Simulation summary

TiCo (space group Pm-3m), -0.75% biaxial strain parallel to (001)
functional: PBEsol
volume: 12.6 Å³/atom

Rb2ScAgCl6 (space group P4/mmm), under uniaxial strain of +1% in the [110] direction
functional: SevenNet-l3i5 (machine-learned potential)
volume: 29.3 Å³/atom

CuO2 (space group Cmcm), under 5 GPa pressure
functional: r2SCAN+D3(BJ)
volume: 8.8 Å³/atom
lab value: CuO2 (Fmmm) at ambient pressure: volume = 18.93 Å³/atom (diffraction)

Al7P4As2Sb (space group Cm)
functional: GFN1-xTB (tight binding)
volume: 21.8 Å³/atom

KAsO2 (space group R-3m)
functional: r2SCAN
volume: 14.3 Å³/atom
lab value: KAsO2 (Pbcm): volume = 18.03 Å³/atom (diffraction)

PdNi3Al4 (space group P4/mmm)
functional: r2SCAN
volume: 12.4 Å³/atom

CrFe2Al (space group Fm-3m)
functional: MACE-MPA-0 (machine-learned potential)
volume: 11.8 Å³/atom

SnSiC2 (space group P63mc), P3m1 order with 50% unlike pairs
functional: PBE
volume: 13.3 Å³/atom

NiBrI (space group R3m), +2% biaxial strain parallel to (0001)
functional: rev-vdW-DF2
volume: 26.1 Å³/atom

MnFe2Pd4Pt5 (space group Pmm2), under uniaxial strain of +1% in the [010] direction
functional: PBEsol
volume: 14.3 Å³/atom

Pb2SeTe (space group Pmc21)
functional: MACE-MPA-0 (machine-learned potential)
volume: 33.7 Å³/atom

eta2-AlCu (space group C2/m), +1.2% biaxial strain parallel to (100)
functional: PET-MAD-S 1.6 (machine-learned potential)
volume: 13.9 Å³/atom
lab value: unstrained AlCu (C2/m): volume = 14.03 Å³/atom (diffraction)

Si (space group C2/m), -0.8% biaxial strain parallel to (001)
functional: GFN1-xTB (tight binding)
volume: 22.6 Å³/atom
lab value: unstrained Si (Fd-3m): volume = 20.02 Å³/atom (298 K, diffraction)

rock-salt TiN (space group Fm-3m)
functional: r2SCAN
volume: 9.5 Å³/atom
lab value: volume = 9.49 Å³/atom (diffraction)

cubic ZrN
functional: optB88-vdW
volume: 12.1 Å³/atom
lab value: volume = 11.99 Å³/atom (diffraction)

Sb2PAs (space group R3m)
functional: PBE
volume: 28.7 Å³/atom